Computed values

* Cl2Mn, two-dimensional structure: HSE03 (remark: not the ground state) calculated Eg 4.24 eV
* Al2Ga3P5 (R3m): GFN1-xTB (tight binding) lowest zone-center optical phonon frequency (negative if imaginary) 51.56 cm-1
* O4TaV (Cmmm), at 15 gigapascals: DFT (PBEsol) largest Ta–ligand distance in the first coordination shell 1.979 Å, (V − V0)/V0 -5.618 %
* As3In4P (R3m): GFN1-xTB (tight binding) C44 13.20 GPa
* layered perovskite Nb2O7Sr2 (Cmc21), biaxially strained by -0.5% in the (100) plane: r2SCAN meta-GGA E(ε) − E(0) 0.480 meV atom⁻¹, average in-plane stress (tensile positive) -0.816 GPa
* CN2Zr3 (C2/m), C2/m-ordered, unlike-pair fraction 50%: DFT (PBEsol) density of states within about 0.4 eV of the Fermi energy 0.286 states/eV per atom, ΔE relative to the C2/m ordered structure (44% unlike pairs) 0.018 meV atom⁻¹
* Hf3O8Zr (Pmm2): DFT (PBE) calculated Eg 4.43 eV
* 2H-AsGa: revTPSS E − EZB 8.63 meV atom⁻¹
* As6Ga8PSb (Pmm2), biaxially strained by -2% in the (001) plane: PBEsol+D3(BJ) electron effective mass 0.04 m_0
* Si7C3 (R3m), -0.75% biaxial strain in the (0001) plane: DFT (PBE) cell length c 44.28 Å, volumetric mass density 2.894 g cm⁻³, mean distance to the closest neighbouring atom 1.986 Å, shortest C–neighbor distance in the first coordination shell 1.895 Å, largest C–ligand distance in the first coordination shell 1.961 Å, out-of-plane strain normal to (0001) 0.430 %
* Al2CoW (P4/mmm): DFT (PBE) formation energy -0.25 eV per atom
* MgSe3Zn2 (P3m1): DFT-LDA static dielectric constant ε0 9.1
* HgMn2Si (Pmmm), cell parameters taken from Mn2HgGe: DFT (PBEsol) density of states within about 0.2 eV of the Fermi energy 0.842 states/eV per atom, average Fermi velocity 2.693 10⁵ m/s, spin polarisation near the Fermi level -22.20 %, maximum site-projected spin moment 2.796 μ_B
* BiMn6Sn (P-6m2), biaxially strained by -3% in the (11-20) plane: DFT-LDA magnetic moment per atom 1.35 μ_B/atom
* C2Hf4N3Zr (Imm2), biaxially strained by +3% in the (001) plane: DFT (PBE) V/N 12.7 A^3/atom
* Hf3Zr3Ti2O16 (C2): SevenNet-l3i5 (machine-learned potential) lowest zone-center optical phonon frequency (negative if imaginary) 53.80 cm-1
* Te2Zr (P-3m1), biaxially strained by +0.75% in the (0001) plane: DFT-LDA lowest zone-center optical phonon frequency (negative if imaginary) 103.9 cm-1
* Al2CS (P3m1): GW (G0W0@PBE) calculated Eg 2.52 eV
* MgY2NiAg (Cmmm): PET-OMat-S (machine-learned potential) formation energy -0.37 eV per atom
* K4ZnAsP (R3m), +1.5% uniaxial strain along [11-20]: r2SCAN meta-GGA E(ε) − E(0) 0.625 meV atom⁻¹, uniaxial stress (tension positive) 0.415 GPa
* Ga (Im-3m): DFT (PBEsol) (remark: doubtful: it includes the strain energy of another functional's geometry) energy per atom referenced to the Cmce structure 33.22 meV atom⁻¹
* O9Pb3SnTi2 (Cm): DFT (PBEsol) formation energy -2.10 eV per atom
* Al2AsSb (R3m): GW (G0W0@PBE) calculated Eg 1.39 eV
* AlTi3 (Fm-3m): MACE-MPA-0 (machine-learned potential) bulk modulus B 120 GPa; vs measured: AlTi3 (P63/mmc): bulk modulus 113 GPa